## WTe₂, atomically thin sheet, under an in-plane biaxial strain of +0.8%
DFT (PBEsol) results
mean distance to the closest neighbouring atom: 2.737 Å
z_max − z_min of the atomic positions: 4.147 Å
minimum distance from W to its nearest neighbors: 2.697 Å
distance from W to its farthest first-shell neighbor: 2.842 Å

## AuNi₂ [I4/mmm], ferromagnetic order
DFT (PBE) results
density of states N(E) averaged over approximately EF ± 0.4 eV: 1.270 states/eV per atom
spin polarization P close to the Fermi level: -58.25 %
maximum atom-resolved spin moment: 0.578 μB

## Lu₂YSc₃O₉ [P3m1], (0001) biaxial strain, ε = +1.5%
DFT (PBEsol) results
average volume per atom: 12.0 A^3/atom

## antiperovskite Ca3BiN [Pm-3m]
DFT (PBEsol) results
theoretical density: 4.998 g/cc
mean distance to the closest neighbouring atom: 2.625 Å
a: 4.849 Å
avg. NN distance at the Bi site (12 neighbors): 3.429 Å
measured: a = 4.888 Å (powder X-ray diffraction)

## LiMg2Pt [Fm-3m], +2% biaxial strain in the (111) plane, other dimensions held
DFT (LDA) results
density of states N(E) averaged over approximately EF ± 0.2 eV: 0.359 states/eV per atom
mean Fermi velocity ⟨vF⟩: 8.263 10⁵ m/s
strain energy: 7.156 meV/atom
average in-plane normal stress (+ tensile, − compressive): 3.757 GPa

## SnZrGe₂Si₂N₈ [Pm], +3% biaxial strain parallel to (010), zero out-of-plane strain
r2SCANh results
calculated band gap: 2.44 eV

## Sr₂ZrPbO₆ [P4mm]
HSE06@PBE results
calculated band gap: 2.29 eV

## IrCu₃ [C2/m]
DFT (PBEsol) results
density of states N(E) averaged over approximately EF ± 0.2 eV: 0.678 states/eV per atom
mean Fermi velocity ⟨vF⟩: 3.766 10⁵ m/s

## Ca₂TiNbO₆ [P4/mmm]
DFT (PBEsol) results
density of states N(E) averaged over approximately EF ± 0.2 eV: 0.188 states/eV per atom

## HfZrGe₂O₈ [C2/m], uniaxial strain ε = +1.5% along [010]
DFT (PBE) results
harmonic mean of the directional hole effective masses: 1.747 mₑ
strain energy: 2.396 meV/atom
uniaxial tensile stress (negative in compression): 4.620 GPa

## SrCaCo₂O₄ [I4/mmm], (110) biaxial strain, ε = -0.75%
rigid-ion Morse (force field) results
remark: doubtful: it relaxed to a cell whose proportions differ from the given one's by over 8%
strain energy: 0.763 meV/atom
average in-plane normal stress (+ tensile, − compressive): -1.262 GPa

## TiPdAgIn [F-43m], at 4 GPa
DFT (PBEsol) results
a: 6.387 Å
theoretical density: 9.609 g/cc
mean distance to the closest neighbouring atom: 2.766 Å
avg. NN distance at the Ti site (8 neighbors): 2.766 Å